{"formula": "tetragonal HgCu2I4", "case": "+3% [001] uniaxial strain, lateral dimensions fixed", "xc": "PBEsol", "remark": "without LO-TO splitting", "highest zone-center phonon frequency [cm⁻¹]": 147}
{"formula": "BaAs2B2O7", "sg": "No. 155", "case": "lattice parameters set to BaSb2B2O7 values", "xc": "r2SCAN", "remark": "doubtful; without LO-TO splitting", "highest zone-center phonon frequency [cm⁻¹]": 1206}
{"formula": "V2SiO5", "sg": "No. 141", "case": "-4.5% [001] uniaxial strain, lateral dimensions fixed", "xc": "MACE-MPA-0 (machine-learned potential)", "remark": "without LO-TO splitting", "highest zone-center phonon frequency [cm⁻¹]": 949}
{"formula": "Al2GaB2As5", "sg": "No. 160", "xc": "PBEsol", "remark": "without LO-TO splitting", "highest zone-center phonon frequency [cm⁻¹]": 652}
{"formula": "Al4GaAs5", "sg": "No. 8", "xc": "PBEsol", "remark": "without LO-TO splitting", "highest zone-center phonon frequency [cm⁻¹]": 365}
{"formula": "B3N2P", "sg": "Imm2", "case": "+2.4% biaxial strain in the (100) plane", "xc": "MACE-MPA-0 (machine-learned potential)", "remark": "doubtful: it relaxed to a cell whose proportions differ from the given one's by over 8%; without LO-TO splitting", "highest zone-center phonon frequency [cm⁻¹]": 699}
{"formula": "wurtzite ZnS", "sg": "No. 186", "case": "+6.75% shear deformation between [1-100] and [0001]", "xc": "r2SCAN", "remark": "without LO-TO splitting", "highest zone-center phonon frequency [cm⁻¹]": 339, "experimental value": "unstrained ZnS (F-43m): highest zone-centre phonon 277 cm⁻¹ (Raman scattering at room temperature)"}
{"formula": "SnS2", "sg": "No. 166", "case": "(0001) in-plane biaxial strain of +1.6%, no out-of-plane cell relaxation", "xc": "HSE06+D3(BJ)", "remark": "without LO-TO splitting", "highest zone-center phonon frequency [cm⁻¹]": 365, "experimental value": "unstrained SnS2 (P-3m1): highest zone-centre phonon 339 cm⁻¹ (single crystal, room-temperature far-infrared reflectivity)"}
{"formula": "Ga3CuP2Se2", "sg": "No. 115", "xc": "r2SCAN", "remark": "without LO-TO splitting", "highest zone-center phonon frequency [cm⁻¹]": 373}
{"formula": "Ta2Nb2AsBi3", "sg": "Pmm2", "xc": "PET-OMat-S (machine-learned potential)", "remark": "without LO-TO splitting", "highest zone-center phonon frequency [cm⁻¹]": 222}
{"formula": "CsRbK2ZnP2", "sg": "R3m", "xc": "LDA", "remark": "without LO-TO splitting", "highest zone-center phonon frequency [cm⁻¹]": 428}
{"formula": "Ta2HfSi2C5", "sg": "P3m1", "xc": "PBEsol", "remark": "without LO-TO splitting", "highest zone-center phonon frequency [cm⁻¹]": 748}
{"formula": "SnSrF6", "sg": "No. 148", "xc": "r2SCAN", "remark": "without LO-TO splitting", "highest zone-center phonon frequency [cm⁻¹]": 612}
{"formula": "B6N5As", "sg": "No. 25", "xc": "PBEsol", "remark": "without LO-TO splitting", "highest zone-center phonon frequency [cm⁻¹]": 1133}
{"formula": "GaIn3As3Sb", "sg": "No. 6", "case": "+0.75% uniaxial strain parallel to [001]", "xc": "PBEsol", "remark": "without LO-TO splitting", "highest zone-center phonon frequency [cm⁻¹]": 223}
{"formula": "FeSi2", "sg": "No. 123", "xc": "PBEsol", "remark": "without LO-TO splitting", "highest zone-center phonon frequency [cm⁻¹]": 554}
{"formula": "IrSrCsH6", "sg": "No. 216", "xc": "r2SCAN", "remark": "without LO-TO splitting", "highest zone-center phonon frequency [cm⁻¹]": 2011}
{"formula": "B1 YN", "xc": "HISS", "remark": "without LO-TO splitting", "highest zone-center phonon frequency [cm⁻¹]": 243}
{"formula": "Nb4TiCN4", "sg": "No. 156", "xc": "PBEsol", "remark": "without LO-TO splitting", "highest zone-center phonon frequency [cm⁻¹]": 684}
{"formula": "SiS2", "sg": "No. 154", "case": "pressurized to 1.5 GPa", "xc": "PBEsol", "remark": "without LO-TO splitting", "highest zone-center phonon frequency [cm⁻¹]": 542, "experimental value": "SiS2 (bulk chain structure of edge-sharing tetrahedra, Ibam) at ambient pressure: highest zone-centre phonon 630 cm⁻¹ (Raman)"}
{"formula": "AlBAs2", "sg": "No. 160", "case": "pressurized to 10 GPa", "xc": "PBEsol", "remark": "without LO-TO splitting", "highest zone-center phonon frequency [cm⁻¹]": 702}
{"formula": "RuNi3Nb8", "sg": "No. 12", "case": "(001) plane strained biaxially by -3%", "xc": "r2SCAN", "remark": "without LO-TO splitting", "highest zone-center phonon frequency [cm⁻¹]": 274}
{"formula": "AuPbBi", "sg": "F-43m", "xc": "MACE-MPA-0 (machine-learned potential)", "remark": "without LO-TO splitting", "highest zone-center phonon frequency [cm⁻¹]": 78}
{"formula": "Ga3NAs2", "sg": "P3m1", "xc": "HSE06", "remark": "without LO-TO splitting", "highest zone-center phonon frequency [cm⁻¹]": 590}